ZrMo2N [P4/nmm] by PET-MAD-S 1.6 (machine-learned potential) -> bulk modulus 218 GPa
Ti3AuRh2 [P4/mmm, no. 123] by PET-OMat-S (machine-learned potential) -> volume 15.7 Å³ per atom
Hf2ZrTe3H6 [Cm, no. 8] by DFT-LDA (remark: doubtful: the gap is so narrow that the bands may be crossed or inverted) -> calculated lowest direct band-gap energy E_dir 0.580 eV
ordered Sn0.5Ge0.5 [P-3m1, no. 164] by r2SCAN meta-GGA -> electronic DOS in a window of about ±0.2 eV centered on the Fermi energy 0.189 states/eV per atom, average electron speed at the Fermi level 4.439 10⁵ m/s
Ag4HfTe3S [Cm] by SevenNet-0+D3(BJ) (machine-learned potential) -> heat of formation -0.27 eV per atom
tantalum [Im-3m, no. 229], (111) biaxial strain, ε = -1.5% by EAM (force field) -> volume 17.8 Å³ per atom [experiment: unstrained Ta (Im-3m): volume = 18.06 Å³/atom (diffraction)]
SrCuSn [P4/nmm, no. 129] by PET-OMat-S (machine-learned potential) -> bulk modulus 42 GPa
ordered TiTa0.5Nb0.5Ge2As2 [I4mm, no. 107] by rev-vdW-DF2 -> volume 17.2 Å³ per atom